Computed values

Pb6HgSe3Te4 (R3m)
functional: r2SCAN meta-GGA
directionally averaged hole effective mass (harmonic mean): 0.221 m₀

IrPd3In4 (No. 123)
functional: WC
electronic DOS in a window of about ±0.2 eV centered on the Fermi energy: 0.328 states/eV per atom

CaNiZnAl2 (No. 107)
functional: r2SCAN meta-GGA
mean atomic volume: 17.9 A^3/atom

strontium monotelluride (No. 194), +2.4% uniaxial strain along [11-20]
functional: evGW0@r2SCAN
theoretical smallest valence-to-conduction band gap at the same k-point: 3.620 eV
experiment: unstrained SrTe (Fm-3m): smallest direct gap 3.6 eV (optical spectroscopy)

LaOs2Al2B (No. 123)
functional: r2SCAN meta-GGA
mean atomic volume: 16.9 A^3/atom

InAl2NP2 (Imm2)
functional: r2SCAN meta-GGA
remark: without LO-TO splitting
highest Γ-point phonon frequency: 723 cm^-1

Mg2VAs3 (No. 36)
functional: HSE06 hybrid DFT
theoretical electronic band gap: 0.65 eV

TiTaRuAl (No. 47)
functional: HISS
electronic DOS in a window of about ±0.2 eV centered on the Fermi energy: 0.482 states/eV per atom
average electron speed at the Fermi level: 5.255 10⁵ m/s

Heusler MnCo2Si, +4.5% biaxial strain in the (110) plane
functional: v2-sregTM
magnetization M: 1.25 μ_B/atom
experiment: unstrained MnCo2Si (L2_1, Fm-3m): saturation moment per atom 1.2 μB

Ta2Ti3Mn (No. 166)
functional: DFT (PBEsol)
remark: without LO-TO splitting
highest Γ-point phonon frequency: 373 cm^-1

Rb2MgGeTe4 (No. 121)
functional: HSE06 hybrid DFT
theoretical electronic band gap: 1.62 eV

LiHf2Ti (No. 123)
functional: MACE-MPA-0 (machine-learned potential)
enthalpy of formation: 0.13 eV/atom

bismuth triselenide (No. 12)
functional: r2SCAN+rVV10
theoretical electronic band gap: 0.60 eV
experiment: Bi2Se3 (phase not stated): band gap 0.3 eV (approximate value)

Zr3N2 (No. 167)
functional: r2SCAN meta-GGA
phonon-limited basal-plane resistivity at room temperature: 57.19 uOhm cm
phonon resistivity ρph parallel to c at room temperature: 30.66 uOhm cm
electron-phonon coupling parameter: 0.372
average distance an electron travels between collisions at room temperature: 5.154 nm

orthorhombic nickel monogermanide
functional: r2SCAN+rVV10
electronic DOS in a window of about ±0.2 eV centered on the Fermi energy: 0.297 states/eV per atom

Pd2AuZn3 (P4/mmm), at 10 GPa
functional: DFT-LDA
electronic DOS in a window of about ±0.2 eV centered on the Fermi energy: 0.254 states/eV per atom